First-principles data

rhombohedral HgMgSeTe(11-20) (space group R3m), 6.7-Å-thick slab | r²SCAN | E_vac − E_VBM: 5.55 eV
rock-salt muriate of potash(110), 11.0-Å-thick slab | HSE06@PBE | E_vac − E_VBM: 6.78 eV [expt.: KCl (Fm-3m): ionisation energy 8.72 eV (photoelectric threshold)]
GaN, (110) film, about 10 Å thick, with Sc for the outermost Ga | GGA-PBEsol | E_vac − E_VBM: 3.22 eV
calcium difluoride, (010)-cut slab, approximately 7 Å thick | GGA-PBE | E_vac − E_VBM: 7.95 eV
monoclinic AsGa3P2(010) (space group Cm), 5.8-Å-thick slab | PBE0@PBE | E_vac − E_VBM: 6.03 eV
tetragonal BCa3N3(110) (space group P4/mmm), 10.0-Å-thick slab | GGA-PBE | E_vac − E_VBM: 2.33 eV
zinc-blende indium monophosphide(110) (space group F-43m), 8.4-Å-thick slab | LDA | E_vac − E_VBM: 5.41 eV [expt.: ionisation energy 5.85 eV ((110) face, photoemission)]
SnSi (space group Pmma), (100) surface, 4.2 Å film, hydrogen-capped | GGA-PBE | E_vac − E_VBM: 3.99 eV
B4N3P, two-dimensional structure | LDA | E_vac − E_VBM: 5.51 eV
monoclinic molybdenum dioxydibromide (space group Cc), two-dimensional structure, 1 layer thick | HSE06@PBE | E_vac − E_VBM: 7.62 eV
monoclinic gallium sesquioxide(100), 17.9-Å-thick slab | GGA-PBEsol | E_vac − E_VBM: 7.07 eV
tetragonal Mg3O4Zn(110) (space group P4/mmm), 10.7-Å-thick slab | PBE+D3(BJ) | E_vac − E_VBM: 4.81 eV